1. Y2Ga2AlInN6 (space group P1, No. 1): PBE a 5.377 Å, lattice parameter b 6.004 Å, cell parameter along the c axis 6.020 Å
2. Mg3Zn5S4Se4 (space group Pm, No. 6): PBEsol a 9.453 Å, lattice parameter b 3.955 Å, cell parameter along the c axis 9.455 Å
3. ZrTe2 (space group P-3m1, No. 164): PBE+D3(BJ) a 3.864 Å, cell parameter along the c axis 6.518 Å, ρ_calc 6.825 g cm⁻³, mean distance to the closest neighbouring atom 2.881 Å, mean interlayer spacing ⟨d⟩ 6.518 Å [experimental value: a = 3.95, c = 6.63 Å (octahedral coordination), density 6.38 g/cm³]
4. Ga3Al2Sb5 (space group Cm), Ge substituting for Ga (site 2 of 3), 1 in 9: PBEsol a 7.576 Å, lattice parameter b 4.368 Å, cell parameter along the c axis 17.79 Å, ⟨d⟩ from the doped site to its 4 NNs 2.705 Å, lattice volume change on a per-atom basis 0.953 %
5. SnGa4Se7 (space group Pc, No. 7): PBEsol a 7.565 Å, lattice parameter b 6.665 Å, cell parameter along the c axis 13.02 Å [experimental value: a = 7.577, b = 6.666, c = 13.023 Å (293 K, X-ray diffraction, on the paper's own axes)]
6. HfWC (space group P3m1, No. 156): PBEsol a 3.096 Å, cell parameter along the c axis 4.994 Å, ρ_calc 15.00 g cm⁻³, mean distance to the closest neighbouring atom 2.173 Å, closest atom–atom distance 2.138 Å
7. Ca2Sn (space group Pnma, No. 62), substitutional Sr on the Ca site (4-fold site), 1 of 16 replaced: PBE a 7.698 Å, lattice parameter b 5.194 Å, cell parameter along the c axis 9.667 Å, ⟨d⟩ from the doped site to its 4 NNs 3.281 Å, lattice volume change on a per-atom basis 0.491 %
8. AlS (space group P63mc, No. 186), substitutional Sb on the S site (site 1 of 4), 1 of 24 replaced: r²SCAN+D3(BJ) a 3.589 Å, cell parameter along the c axis 31.57 Å, ⟨d⟩ from the doped site to its 3 NNs 2.572 Å, lattice volume change on a per-atom basis 1.298 %
9. ZnAl2Se4 (space group Ama2): PBE a 7.953 Å, lattice parameter b 7.949 Å, cell parameter along the c axis 11.02 Å
10. Mo2N (space group R-3m, No. 166): PBE a 2.901 Å, cell parameter along the c axis 14.94 Å, ρ_calc 9.419 g cm⁻³, mean distance to the closest neighbouring atom 2.150 Å, closest atom–atom distance 2.150 Å [experimental value: Mo2N (fcc, Fm-3m): density 9.46 g/cm³]
11. alpha-quartz GeO2 (space group P3221, No. 154), substitutional N on the O site, 5.56% N doping: PBEsol a 4.963 Å, cell parameter along the c axis 5.710 Å, ⟨d⟩ from the doped site to its 2 NNs 1.853 Å, lattice volume change on a per-atom basis 0.076 %
12. WMoC (space group Pnc2, No. 30): r2SCAN a 5.217 Å, lattice parameter b 4.730 Å, cell parameter along the c axis 6.064 Å